DFT results

## cubic thallium(III) oxide
optB88-vdW results
cell volume per atom: 15 Å^3/atom
observed: volume 14.62 Å³/atom (diffraction)

## cesium silver bismuth chloride double perovskite (space group Fm-3m)
SCAN results
theoretical energy band gap: 2.0 eV
observed: band gap 2.77 eV (cubic double perovskite, powder, optical absorption)

## antifluorite Mg2Sn (space group Fm-3m)
revPBE+D3 results
C<sub>33</sub>: 82.9 GPa
C<sub>44</sub>: 36.7 GPa
C<sub>66</sub>: 36.7 GPa
observed: C44 36.6 GPa (sound velocities)

## Cs3Bi2Br9 (space group P-3m1)
LDA results
cell volume per atom: 35 Å^3/atom
observed: volume 38.79 Å³/atom (diffraction)